DFT results

| compound | space group | theory | remark | ΔHf [eV per atom] | lab value |
|---|---|---|---|---|---|
| ZnY5 | P4/mmm, #123 | SevenNet-0 (machine-learned potential) | - | -0.12 | - |
| Sn3Ge3Pb2 | R3m | GGA-PBEsol | - | 0.15 | - |
| Ta2W2Nb | I4mm | r²SCAN | - | -0.07 | - |
| KTaO3 | Cmmm | SevenNet-0+D3(BJ) (machine-learned potential) | - | -2.74 | KTaO3 (perovskite, Pm-3m): formation enthalpy -1408 kJ/mol (powder, calorimetry) |
| Li5NCl2 | Immm, #71 | HSE | doubtful: it includes the strain energy of another functional's geometry | -1.18 | - |
| AgGePSe | R3m, #160 | GGA-PBEsol | - | -0.02 | - |
| strontium aluminum niobate (Sr2AlNbO6) | P4/mmm, #123 | DFT-LDA | doubtful: it includes the strain energy of another functional's geometry | -3.58 | - |
| half-Heusler LiAlSn | F-43m | MS2 | - | -0.22 | - |